| formula | symmetry | system | experiment | functional | result |
|---|---|---|---|---|---|
| Ni₂InSb | Pmn2₁, #31 | uniaxial strain ε = -0.75% along [010] | - | PBE | cell parameter a 3.795 angstrom; unit-cell edge length b 6.106 angstrom; unit cell dimension c 5.905 angstrom; crystal density 8.591 g/cc; ⟨dNN⟩ 2.569 angstrom; shortest bond length from Ni to its first coordination sphere 2.501 angstrom |
| Na₂SrV₂O₇ | I4/mmm, #139 | - | - | PBE+U | cell parameter a 3.888 angstrom; unit cell dimension c 19.20 angstrom |
| SrMgOS | R3m, #160 | at a pressure of 12 GPa | - | PBE | cell parameter a 3.541 angstrom; unit cell dimension c 17.47 angstrom; crystal density 4.200 g/cc; ⟨dNN⟩ 2.405 angstrom; shortest bond length from Sr to its first coordination sphere 2.450 angstrom; longest center-to-vertex distance in the Sr coordination polyhedron 2.450 angstrom |
| silica (SiO₂) | P6₂22, #180 | (0001) in-plane biaxial strain of +0.5% | unstrained SiO2 (high quartz, P6222): a = 4.999, c = 5.457 Å; unstrained SiO2 (β-quartz, P6222): density 2.533 g/cm³ | PBEsol | cell parameter a 5.112 angstrom; unit cell dimension c 5.533 angstrom; crystal density 2.391 g/cc; ⟨dNN⟩ 1.618 angstrom; shortest bond length from O to its first coordination sphere 1.618 angstrom; longest center-to-vertex distance in the O coordination polyhedron 1.618 angstrom |
| Mo3CrN4 | C2/m | at 15 GPa | - | PBEsol | cell parameter a 4.787 angstrom; unit-cell edge length b 2.760 angstrom; unit cell dimension c 10.90 angstrom; crystal density 9.126 g/cc; ⟨dNN⟩ 2.081 angstrom; shortest bond length from Mo to its first coordination sphere 2.127 angstrom |
| AgCu₂Sn | R-3m, #166 | at a pressure of 4.5 GPa | - | r²SCAN | cell parameter a 4.421 angstrom; unit cell dimension c 21.60 angstrom; crystal density 9.641 g/cc; ⟨dNN⟩ 2.638 angstrom; shortest bond length from Sn to its first coordination sphere 2.615 angstrom; longest center-to-vertex distance in the Sn coordination polyhedron 3.244 angstrom |
| ReTaAs₃ | Cm, #8 | - | - | PBEsol | cell parameter a 13.34 angstrom; unit-cell edge length b 3.279 angstrom; unit cell dimension c 9.598 angstrom; crystal density 11.36 g/cc; ⟨dNN⟩ 2.526 angstrom; β angle of the conventional unit cell 124.5 degrees |
| SrCaTi₂O₆ | P4/mmm, #123 | at a pressure of 8 GPa | - | PBEsol | cell parameter a 3.820 angstrom; unit cell dimension c 7.637 angstrom; crystal density 4.759 g/cc; ⟨dNN⟩ 2.061 angstrom; average nearest-neighbor distance at the 6-coordinate Ti site 1.910 angstrom |
| chromium(II,III) fluoride (Cr₂F₅) | C2/c, #15 | nonmagnetic calculation | Cr2F5 (C2/c): a = 7.753, b = 7.523, c = 7.448 Å (2 K, neutron powder diffraction, on the paper's own axes) | PBE | cell parameter a 7.290 angstrom; unit-cell edge length b 7.448 angstrom; unit cell dimension c 7.320 angstrom; crystal density 3.901 g/cc; ⟨dNN⟩ 1.896 angstrom |
| HfTiN | Pmn2₁, #31 | uniaxial strain ε = -1.6% along [010] | - | r²SCAN | cell parameter a 3.145 angstrom; unit-cell edge length b 5.103 angstrom; unit cell dimension c 5.158 angstrom; crystal density 9.641 g/cc; ⟨dNN⟩ 2.135 angstrom; shortest bond length from N to its first coordination sphere 2.103 angstrom |
| Hg₆SeTe₅ | Cm, #8 | - | - | PBEsol | cell parameter a 7.902 angstrom; unit-cell edge length b 13.69 angstrom; unit cell dimension c 7.913 angstrom; crystal density 7.904 g/cc; ⟨dNN⟩ 2.756 angstrom; β angle of the conventional unit cell 109.5 degrees |
| HfNbTi₂O₈ | Pmmm, #47 | (001) in-plane biaxial strain of +2% | - | r²SCAN | cell parameter a 3.111 angstrom; unit-cell edge length b 6.784 angstrom; unit cell dimension c 6.619 angstrom; crystal density 5.885 g/cc; ⟨dNN⟩ 2.007 angstrom; shortest bond length from O to its first coordination sphere 1.962 angstrom |
| GaB5N3Sb3 | C2 | at 6 GPa | - | PBE+D3(BJ) | cell parameter a 8.847 angstrom; unit-cell edge length b 5.015 angstrom; unit cell dimension c 8.265 angstrom; crystal density 4.914 g/cc; ⟨dNN⟩ 1.687 angstrom; shortest bond length from B to its first coordination sphere 1.366 angstrom |
| Mg₃Nd₃Y₇Cr | P6₃/mmc, #194 | - | - | PBE | cell parameter a 9.751 angstrom; unit cell dimension c 10.24 angstrom |
| Pb4Sn2Sb2O13 | Imm2 | - | - | PBEsol | cell parameter a 7.476 angstrom; unit-cell edge length b 7.539 angstrom; unit cell dimension c 10.62 angstrom; crystal density 8.423 g/cc; ⟨dNN⟩ 2.081 angstrom |
| BaFe₂ZrO₆ | P4/mmm, #123 | - | - | PBEsol | cell parameter a 3.768 angstrom; unit cell dimension c 7.520 angstrom; crystal density 6.784 g/cc; ⟨dNN⟩ 2.019 angstrom |
| Pd2TeSe3 | Pc | -1.5% biaxial strain in the (001) plane | - | rev-vdW-DF2 | cell parameter a 6.277 angstrom; unit-cell edge length b 6.220 angstrom; unit cell dimension c 6.531 angstrom; crystal density 7.521 g/cc; ⟨dNN⟩ 2.548 angstrom; shortest bond length from Te to its first coordination sphere 2.657 angstrom |
| TiTa₃Nb₂C₃ | Cm, #8 | - | - | r²SCAN | cell parameter a 11.11 angstrom; unit-cell edge length b 3.123 angstrom; unit cell dimension c 7.399 angstrom; crystal density 10.88 g/cc; ⟨dNN⟩ 2.168 angstrom; β angle of the conventional unit cell 104.9 degrees |
| Cu₆AlGa | Pmm2, #25 | at a pressure of 5 GPa | - | PBEsol | cell parameter a 4.143 angstrom; unit-cell edge length b 5.100 angstrom; unit cell dimension c 4.410 angstrom; crystal density 8.517 g/cc; ⟨dNN⟩ 2.535 angstrom; shortest bond length from Cu to its first coordination sphere 2.533 angstrom |
| wurtzite beryllium telluride | - | (0001) in-plane biaxial strain of -1.2% | unstrained BeTe (zincblende, F-43m): density 5.09 g/cm³ (calculated density) | PBE | cell parameter a 3.945 angstrom; unit cell dimension c 6.616 angstrom; crystal density 5.087 g/cc; ⟨dNN⟩ 2.431 angstrom; shortest bond length from Te to its first coordination sphere 2.431 angstrom; longest center-to-vertex distance in the Te coordination polyhedron 2.460 angstrom |
| V₄Co₄N | Imm2, #44 | - | - | PBEsol | cell parameter a 5.693 angstrom; unit-cell edge length b 6.304 angstrom; unit cell dimension c 5.394 angstrom; crystal density 7.780 g/cc; ⟨dNN⟩ 2.009 angstrom; shortest bond length from N to its first coordination sphere 1.839 angstrom |
| Sr2HfZrO6 | Fm-3m | - | - | PBEsol | cell parameter a 8.239 angstrom; crystal density 6.425 g/cc; ⟨dNN⟩ 2.230 angstrom; shortest bond length from Sr to its first coordination sphere 2.913 angstrom; longest center-to-vertex distance in the Sr coordination polyhedron 2.913 angstrom |
| Li₂TaNbO₆ | R-3, #148 | (0001) in-plane biaxial strain of +1.5% | - | PBE | cell parameter a 5.288 angstrom; unit cell dimension c 13.71 angstrom; crystal density 5.757 g/cc; ⟨dNN⟩ 2.012 angstrom; shortest bond length from Ta to its first coordination sphere 2.004 angstrom; longest center-to-vertex distance in the Ta coordination polyhedron 2.004 angstrom |
| Ta₃VO₁₀ | Amm2, #38 | (100) in-plane biaxial strain of +2.25% | - | PBE | cell parameter a 7.064 angstrom; unit-cell edge length b 7.267 angstrom; unit cell dimension c 9.558 angstrom; crystal density 5.102 g/cc; ⟨dNN⟩ 1.838 angstrom; shortest bond length from V to its first coordination sphere 1.733 angstrom |
| Ca4Cr7O16 | Fmm2 | - | - | PBE+U | cell parameter a 13.11 angstrom; unit-cell edge length b 13.34 angstrom; unit cell dimension c 10.32 angstrom |
| BST50 (BaSrTi₂O₆) | P4/mmm, #123 | at a pressure of 6 GPa | - | PBE | cell parameter a 3.944 angstrom; unit cell dimension c 7.882 angstrom; crystal density 5.644 g/cc; ⟨dNN⟩ 2.122 angstrom; shortest bond length from Sr to its first coordination sphere 2.740 angstrom; longest center-to-vertex distance in the Sr coordination polyhedron 2.789 angstrom |
| MnFePt₆ | I4/mmm, #139 | - | - | PBEsol | cell parameter a 5.468 angstrom; unit cell dimension c 7.701 angstrom; crystal density 18.48 g/cc; ⟨dNN⟩ 2.728 angstrom |
| molybdenum mononitride (MoN) | P6₃/mmc, #194 | - | MoN (hexagonal): density 9.18 g/cm³ (theoretical (full) density) | PBEsol | cell parameter a 2.833 angstrom; unit cell dimension c 11.31 angstrom; crystal density 9.291 g/cc; ⟨dNN⟩ 2.147 angstrom; shortest bond length from Mo to its first coordination sphere 2.131 angstrom; longest center-to-vertex distance in the Mo coordination polyhedron 2.193 angstrom |
| CsRbNiF₆ | F-43m, #216 | - | - | PBEsol | cell parameter a 8.662 angstrom; crystal density 3.997 g/cc; ⟨dNN⟩ 2.078 angstrom |
| Na₂Mn₃VO₈ | R-3m, #166 | - | - | PBEsol | cell parameter a 5.942 angstrom; unit cell dimension c 14.69 angstrom; crystal density 4.322 g/cc; ⟨dNN⟩ 1.970 angstrom |
| In₂Ga₃AlAs₆ | P1, #1 | (001) in-plane biaxial strain of +2.4% | - | r²SCAN | cell parameter a 4.192 angstrom; unit-cell edge length b 6.689 angstrom; unit cell dimension c 11.11 angstrom; crystal density 4.968 g/cc; ⟨dNN⟩ 2.505 angstrom; shortest bond length from Ga to its first coordination sphere 2.460 angstrom |
| AuScSe₂ | P3m1, #156 | (11-20) in-plane biaxial strain of +2.4% | - | PBEsol | cell parameter a 4.332 angstrom; unit cell dimension c 6.351 angstrom; crystal density 6.584 g/cc; ⟨dNN⟩ 2.588 angstrom; shortest bond length from Se to its first coordination sphere 2.547 angstrom; longest center-to-vertex distance in the Se coordination polyhedron 2.663 angstrom |